{"formula": "V2ZrCaO7", "sg": "C2", "xc": "r2SCAN+U", "Curie point temperature [K]": 15, "T_MF [K]": 268, "Θ_CW [K]": 268, "magnon bandwidth W [meV]": 273, "D_sw [meV Å²]": 33, "exchange stiffness constant [pJ/m]": 0.18}
{"formula": "beta-manganese pyrovanadate", "xc": "r2SCAN+U", "Curie point temperature [K]": 43, "T_MF [K]": 80, "Θ_CW [K]": 80, "magnon bandwidth W [meV]": 15, "D_sw [meV Å²]": 13, "exchange stiffness constant [pJ/m]": 0.36}
{"formula": "In3La10Te3", "sg": "P-62m", "xc": "r2SCAN", "Curie point temperature [K]": 45, "T_MF [K]": 101, "Θ_CW [K]": 73, "magnon bandwidth W [meV]": 241}
{"formula": "CrNaSi2O6", "sg": "C2/c", "xc": "r2SCAN+U", "Curie point temperature [K]": 6.7, "T_MF [K]": 13, "Θ_CW [K]": 13, "magnon bandwidth W [meV]": 4.3, "D_sw [meV Å²]": 4.8, "exchange stiffness constant [pJ/m]": 0.06, "observed": "Curie-Weiss temperature -0.25 K (from the magnetic susceptibility, on a polycrystal)"}
{"formula": "Tl2MnCl5", "sg": "Cm", "xc": "r2SCAN+U+rVV10", "Curie point temperature [K]": 51, "T_MF [K]": 66, "Θ_CW [K]": 66, "magnon bandwidth W [meV]": 17, "D_sw [meV Å²]": 63, "exchange stiffness constant [pJ/m]": 0.44}
{"formula": "V2OF7", "sg": "Pc", "xc": "r2SCAN+U+rVV10", "Curie point temperature [K]": 1.3, "T_MF [K]": 1.9, "Θ_CW [K]": 1.9, "magnon bandwidth W [meV]": 1.9, "D_sw [meV Å²]": 3.6, "exchange stiffness constant [pJ/m]": 0.01}
{"formula": "SnMnLaSrO6", "sg": "P1", "xc": "r2SCAN+U", "Curie point temperature [K]": 23, "T_MF [K]": 31, "Θ_CW [K]": 30, "magnon bandwidth W [meV]": 6.9, "D_sw [meV Å²]": 19, "exchange stiffness constant [pJ/m]": 0.24}
{"formula": "NiSr2SbO6", "sg": "C2/m", "xc": "r2SCAN", "Curie point temperature [K]": 73, "T_MF [K]": 90, "Θ_CW [K]": 90, "magnon bandwidth W [meV]": 68}